crystal & symmetry & case & theory & result & experiment \\
\hline
α-CsReO4 & I41/amd & (001) surface, 14.7 Å film & DFT-PBEsol & EA 3.22 eV & - \\
bismuth trisulfide (Bi2S3) & R-3m, No. 166 & isolated sheet, 1 layer & PBE+D3(BJ) & theoretical E_gap 1.12 eV & bulk Bi2S3 (Pnma): band gap 1.28 eV \\
titanium disilicide (TiSi2) & C2/c, No. 15 & Al_Si center (12-fold site), 1 in 20 & DFT-PBEsol & D(E) averaged from about 0.4 eV below to about 0.4 eV above EF 0.279 states/eV per atom & - \\
hafnium nitride chloride (HfNCl) & - & Zr_Hf center in a sheet, 1 in 8 & DFT-HSE06 & EA 4.08 eV & - \\
Bi3SbSe2Te4 & Cm, No. 8 & (010) surface, 4.3 Å film & DFT-PBEsol & ⟨dNN⟩ 2.727 Å; film thickness (nucleus to nucleus) 4.718 Å; shortest interatomic distance 2.628 Å & - \\
copper metasilicate (CuSiO3) & Cm, No. 8 & - & DFT-PBEsol & V/N 9.7 A^3/atom & CuSiO3 (R-3): volume 15.50 Å³/atom (diffraction) \\
zinc silicon nitride (ZnSiN2) & P3m1, No. 156 & Zn_Si (q = 0) center, 36-atom cell, from the pure elements & DFT-PBE & formation enthalpy 1.49 eV & - \\
Hg2Mg5ZnS4Se4 & Imm2, No. 44 & - & MACE-MPA-0 (machine-learned potential) & GH 16.98 GPa; isotropic Young's modulus in the Voigt–Reuss–Hill (VRH) scheme 45.61 GPa; highest Gamma-point phonon wavenumber of the calculated cell 310.7 1/cm; mixing enthalpy with respect to Amm2 HgZn3S2Se2 and Amm2 HgMg3S2Se2 7.263 meV per atom & - \\